Computed values

We ran ADP (force field) on TaCu (C2/m, no. 12) (-1.5% uniaxial strain parallel to [100]) (remark: doubtful: it relaxed to a cell whose proportions differ from the given one's by over 8%) and found that its energy difference ΔE with respect to the unstrained lattice is 0.598 meV per atom and its uniaxial stress (+ tensile, − compressive) is -0.556 GPa.
We ran revPBE on TiTaC₂ (P4/mmm, no. 123) and found that its B0 is 286 GPa.
When Mn₂Co₄SnSb (R3̄m, no. 166) is calculated with PBE, the max. atomic spin moment ms is 3.187 Bohr magnetons.
When sulvanite-type copper tantalum sulfide is calculated with PBE, the lattice parameter a is 5.556 Å, the D_calc is 4.840 g/cm³ and the mean nearest-neighbor separation is 2.341 Å. When Cu3TaS4 (P-43m) is measured, a = 5.514 Å (powder).